Computed values

As measured, LaLuO3 (perovskite, Pnma) has an optical gap of 5.6 eV. PBEsol0 predicts that LaLuO3 in P3m1 (remark: doubtful: the k-points may have missed a band edge, or a crossing of bands) has a theoretical band gap of 6.4 eV.
In the lab, GaN (F-43m) shows a band gap of 3.3 eV (zincblende, 0 K, direct). GW (G0W0 from PBE) predicts that zinc-blende gallium nitride in F$\bar{4}$3m, no. 216 has a theoretical band gap of 2.4 eV.
revPBE predicts that Ru$_4$CuNi in P$\bar{3}$m1, no. 164 ((1+1) SL) has a theoretical band gap of 0.0 eV.
In experiments on SnO2 (P42/mnm), the band gap is 3.6 eV (n-type). GW (G0W0 from PBE) gives rutile tin dioxide a theoretical band gap of 2.5 eV.
In experiments on In0.5Ga0.5N (alloy, wurtzite, P63mc), the band gap is 1.75 eV (film, 295 K, optical absorption). HSE06@PBE gives InGaN$_2$ in Cm, no. 8 a theoretical band gap of 1.5 eV.
r2SCAN+rVV10 gives a sheet of InSe a theoretical band gap of 2.1 eV.
PBEsol+D3(BJ) predicts that a sheet of InS (two layers, turned 180°, S over S) has a theoretical band gap of 1.4 eV.
GW (G0W0 from PBE) predicts that half-Heusler ZrPdSn has a theoretical band gap of 0.7 eV.
GGA-PBEsol predicts that ZnHgSTe in P3m1 has a theoretical band gap of 0.0 eV.
When LaAlO3 (perovskite, R-3c) is measured, the band gap is 5.6 eV. HSE06@PBE predicts that cubic lanthanum aluminate has a theoretical band gap of 5.2 eV.
GGA-PBEsol predicts that ScInN$_2$ in P3m1, no. 156 ((1+1) SL) has a theoretical band gap of 1.5 eV.
Experimentally, CuGaSe2 (I-42d) has a band gap of 1.63 eV (chalcopyrite, 298 K, one of two listed values). GGA-PBE gives chalcopyrite copper gallium diselenide in I$\bar{4}$2d, no. 122 a theoretical band gap of 0.0 eV.
HSE06@PBE gives Sn4TeSeS6 in C2, #5 (1/1 SL) a theoretical band gap of 2.3 eV.
rev-vdW-DF2 predicts that an isolated sheet of tungsten ditelluride (2L, θ = 180°, Te atop W) has a theoretical band gap of 1.1 eV.
PBE+D3(BJ) gives an isolated sheet of titanium ditelluride (bilayer, parallel stacking, Te over Te) a theoretical band gap of 0.0 eV.
In the lab, WSeS (P3m1) shows an optical gap of 1.9 eV (film, 1 layer, 0 K, photoluminescence). GW (G0W0 from LDA) gives WSeS in P-3m1 (2 + 2 superlattice) (remark: doubtful) a theoretical band gap of 1.3 eV.